Simulation summary

Within PET-OMat-S (machine-learned potential), In2S3 (space group R-3c) is found to have an average volume per atom of 23 Å³/atom. Experiment gives it a volume of 21.83 Å³/atom (diffraction).
Within r2SCAN+D3(BJ), C28H10F8S4 (space group P2_1/c) is found to have an enthalpy of formation of -0.3 eV atom⁻¹.
Within PBEsol, LiTaOsSn intermetallic (space group F-43m) is found to have a min. optical phonon freq. at Γ (imag. as negative) of 153.2 1/cm, an average high-frequency dielectric constant of 21.55, a zero-frequency electronic refractive index (directional average) of 4.642 and a birefringence (n_e − n_o) of 0.000.
Within PBEsol, LaBiS (space group P4/nmm) (-0.8% biaxial strain in the (001) plane) is found to have an average volume per atom of 27 Å³/atom.
Within mBEEF, Co2RhNi2Al5 intermetallic (space group P4mm) (remark: doubtful) is found to have an enthalpy of formation of -0.9 eV atom⁻¹.
Within LDA, Sr2OsBiO6 (space group R-3) is found to have an average volume per atom of 14 Å³/atom.
InAl3SbAs3 (space group Pmm2) was studied in BEEF-vdW, where its enthalpy of formation equals -0.3 eV atom⁻¹.
Within r²SCAN, hexagonal WC (space group P-6m2) (+1.5% uniaxial strain along [11-20]) is found to have an average DOS within approximately ±0.2 eV of the Fermi level of 0.133 states/eV per atom, an elastic strain energy of 4.291 meV per atom and an applied uniaxial stress (σ > 0 for tension) of 8.799 GPa.
the lithium yttrium ruthenium oxide LiY2RuO6 (space group C2/m) was studied in r²SCAN, where its theoretical band-gap energy equals 0.9 eV.
Within PBEsol, Y2Cu2Se (space group P-6m2) (on the lattice of Y2Cu2Te) is found to have an average DOS within approximately ±0.2 eV of the Fermi level of 0.587 states/eV per atom.
Ba5Pt2Sn intermetallic (space group I4/mcm) was studied in HSE06, where its theoretical band-gap energy equals 0.0 eV.
Within r²SCAN, Y4AsSb3 (space group Cmmm) is found to have an enthalpy of formation of -1.5 eV atom⁻¹.
BaSeP2O8 (space group C2/m) (-3% biaxial strain in the (001) plane) was studied in HSE06, where its distance from P to its farthest first-shell neighbor equals 1.545 Å and its out-of-plane strain normal to (001) equals 2.004 %.
Within HSE06, TaPt4Ni4 intermetallic (space group I4/mmm) (remark: doubtful) is found to have an enthalpy of formation of -0.4 eV atom⁻¹.
the bismuth yttrium indium oxide Bi2YInO6 (space group Pc) (+2.4% biaxial strain in the (001) plane, other dimensions held) was studied in r²SCAN (remark: doubtful), where its electron band mass equals 0.67 m0.
HfTiNbPb intermetallic (space group P4mm) was studied in N12, where its average DOS within approximately ±0.2 eV of the Fermi level equals 0.694 states/eV per atom, its Fermi-surface average of v_F equals 3.700 10⁵ m/s, its VRH shear modulus G equals 48.62 GPa, its E_VRH equals 128.5 GPa, its elastic stiffness c11 equals 176.0 GPa and its elastic stiffness c12 equals 107.1 GPa.
Within SCAN, ordered Hf0.8Zr0.2Se1.6Te0.4 (space group P3m1) (remark: doubtful: it includes the strain energy of another functional's geometry) is found to have an enthalpy of formation of -1.4 eV atom⁻¹.
Within PET-OMAD-S (machine-learned potential), Sc5In4Sn intermetallic (space group P4/mmm) is found to have an enthalpy of formation of -0.5 eV atom⁻¹.
Within HSE06, cadmium telluride (space group R3m) is found to have an average volume per atom of 35 Å³/atom. Experiment gives CdTe (F-43m) a volume of 34.01 Å³/atom (diffraction).
Within HSE06, Pd6CoPtNi4 intermetallic (space group Amm2) is found to have a total magnetic moment per atom of 0.7 μB per atom.
Within PET-OMat-S (machine-learned potential), ordered NaZnGe0.5Sn0.5 (space group P-6m2) is found to have a bulk modulus B_0 of 36 GPa.
Within HSE06, Au7Al intermetallic (space group I4/mmm) is found to have a theoretical band-gap energy of 0.0 eV.
Within PET-MAD-S 1.6 (machine-learned potential), the gold germanide Au8Ge (space group I4/mmm) is found to have an elastic stiffness c44 of 13.62 GPa and a Voigt-Reuss-Hill Poisson ratio ν_VRH of 0.444.
Hf2Te3SeCl4 (space group Cm) was studied in SevenNet-l3i5+D3(BJ) (machine-learned potential) (remark: without LO-TO splitting), where its maximum zone-center phonon frequency (no LO-TO splitting) equals 281 1/cm.
Within r²SCAN, the nickel molybdenum antimonide NiMoSb2 (space group P6_3/mmc) is found to have a theoretical band-gap energy of 0.0 eV.
Within r2SCAN+D3(BJ), HfSbTe4 (space group P-3m1) (C2/m order with 0% unlike pairs) is found to have an average volume per atom of 32 Å³/atom.
Within MACE-MPA-0 (machine-learned potential), VHg intermetallic (space group R-3m) (remark: not the ground state) is found to have a Debye temperature (elastic) of 205.9 K.
copper metavanadate (space group P-1) was studied in HSE06, where its total magnetic moment per atom equals 0.1 μB per atom.
Within HSE06, InCuS2 (space group R-3m) is found to have an average volume per atom of 23 Å³/atom. When InCuS2 (I-42d) is measured, the volume is 21.22 Å³/atom (diffraction).
Within HSE06, Mg4Pd3Zn intermetallic (space group R-3m) is found to have a bulk modulus B_0 of 84 GPa.
hexagonal gadolinium oxide was studied in PBEsol, where its enthalpy of formation equals -3.6 eV atom⁻¹. Experiment gives Gd2O3 (phase not stated) a formation enthalpy of -1816 kJ/mol (from heat of combustion of Gd metal, per Gd atom).
La2ErO4Cl (space group P4/mmm) was studied in PBEsol+U (remark: not the ground state), where its largest local magnetic moment (spin contribution) equals 2.901 μB.